RuPt [P4/mmm], Ir substituting for Ru, under -1.6% of biaxial strain in the (001) plane, 1 in 16 by DFT-r2SCAN → average DOS within approximately ±0.4 eV of the Fermi level 1.242 states/eV per atom
tetragonal ordered InSb0.5P0.5 [#115] by DFT-PBEsol → calculated electronic band gap 0.00 eV
tetragonal Al5Sb4Bi [#119], neutral Bi self-interstitial (Bi_i), vs. pure elements, 50 atoms/cell by vdW-DF-C09 (remark: doubtful: it includes the strain energy of another functional's geometry) → defect formation enthalpy ΔHf 2.94 eV
marcasite-type RuSb2 [Pnnm], (010) surface, 10.0 Å film by DFT-r2SCAN → calculated electronic band gap 0.00 eV [lab value: bulk RuSb2 (marcasite, Pnnm): band gap 0.29 eV (single crystal, electrical resistivity)]